Computed values

Formula, Symmetry, System, experiment, Method, Result
CuZr2Si4, "Cmcm, #63", "Hf substitutional on Zr (Hf_{Zr}) (10-fold site), 12.5% Hf substitution", -, r²SCAN, lattice constant a 3.686 Å; lattice parameter b 33.03 Å; lattice parameter c 3.669 Å; mean dopant–neighbour distance over the 10 closest atoms 2.805 Å; atomic volume change ΔΩ/Ω_0 -0.295 %
AlIn3N4, "Pm, #6", -, -, r²SCAN, lattice constant a 5.553 Å; lattice parameter b 3.418 Å; lattice parameter c 11.94 Å
NbRbO3, "R3m, #160", -, -, HSE06, lattice constant a 5.774 Å; lattice parameter c 7.120 Å; theoretical density 5.486 g/cm³; average distance from each atom to its closest neighbor 2.050 Å; avg. distance from Rb to its 12 NNs 2.897 Å
V7Ge, "I4/mmm, #139", -, -, r²SCAN, lattice constant a 4.231 Å; lattice parameter c 11.95 Å; theoretical density 6.662 g/cm³; average distance from each atom to its closest neighbor 2.565 Å; shortest nearest-neighbor distance 2.545 Å
RhMoTaTi, "F-43m, #216", "Cr substitutional on Mo (Cr_{Mo}), 1-in-8 replacement", -, GGA-PBEsol, lattice constant a 6.243 Å; mean dopant–neighbour distance over the 8 closest atoms 2.676 Å; atomic volume change ΔΩ/Ω_0 -0.705 %
Al6Cu2IrRu3, "P4mm, #99", -, -, r²SCAN, lattice constant a 2.997 Å; lattice parameter c 17.62 Å
AlCr2TiC2, "P63/mmc, #194", -, "a = 2.926, c = 17.867 Å (295 K, powder X-ray diffraction)", r²SCAN, lattice constant a 2.964 Å; lattice parameter c 17.79 Å
CoPSe, "Pbca, #61", -, "a = 5.548, b = 5.659, c = 11.185 Å (cell quoted from ICSD 624624, on the paper's own axes), density = 6.39 g/cm³ (pararammelsbergite type, 298 K, X-ray density)", HSE06, lattice constant a 5.559 Å; lattice parameter b 5.636 Å; lattice parameter c 11.15 Å; theoretical density 6.422 g/cm³; average distance from each atom to its closest neighbor 2.240 Å; avg. distance from Se to its 4 NNs 2.369 Å
TiCs2P2, "Ibam, #72", -, -, HSE06, lattice constant a 7.760 Å; lattice parameter b 14.18 Å; lattice parameter c 6.447 Å
Cu5YLa4, "P4/mmm, #123", -, -, r²SCAN, lattice constant a 3.586 Å; lattice parameter c 18.26 Å; theoretical density 6.804 g/cm³; average distance from each atom to its closest neighbor 3.095 Å; shortest nearest-neighbor distance 2.982 Å
In4Au3La, "P4/mmm, #123", "Pd substitutional on Au (Pd_{Au}) (5-fold site), 1-in-12 replacement", -, r²SCAN, lattice constant a 4.530 Å; lattice parameter c 9.257 Å; mean dopant–neighbour distance over the 5 closest atoms 2.700 Å; atomic volume change ΔΩ/Ω_0 -0.379 %
In7P2As2Sb3, "Cm, #8", "Ge substitutional on As (Ge_{As}) (site 2 of 2), 1-in-6 replacement", -, r²SCAN, lattice constant a 7.618 Å; lattice parameter b 4.395 Å; lattice parameter c 25.60 Å; mean dopant–neighbour distance over the 4 closest atoms 2.622 Å; atomic volume change ΔΩ/Ω_0 -0.163 %
Sn5S4Se6, P3m1, -, -, HSE06+D3, lattice constant a 3.746 Å; lattice parameter c 31.27 Å
Cr5Ge3C, "P63/mcm, #193", "Mn substitutional on Cr (Mn_{Cr}) (8-fold site), 1-in-20 replacement", -, GGA-PBEsol, lattice constant a 6.992 Å; lattice parameter c 4.922 Å; mean dopant–neighbour distance over the 8 closest atoms 2.455 Å; atomic volume change ΔΩ/Ω_0 -0.036 %
cubic TiSrO3, "Pm-3m, #221", "Se substitutional on Ti (Se_{Ti}), 1-in-8 replacement", -, r²SCAN, lattice constant a 3.920 Å; atomic volume change ΔΩ/Ω_0 0.999 %
Y3GaS6, Cmc21, -, -, r²SCAN, lattice constant a 10.70 Å; lattice parameter b 13.29 Å; lattice parameter c 6.451 Å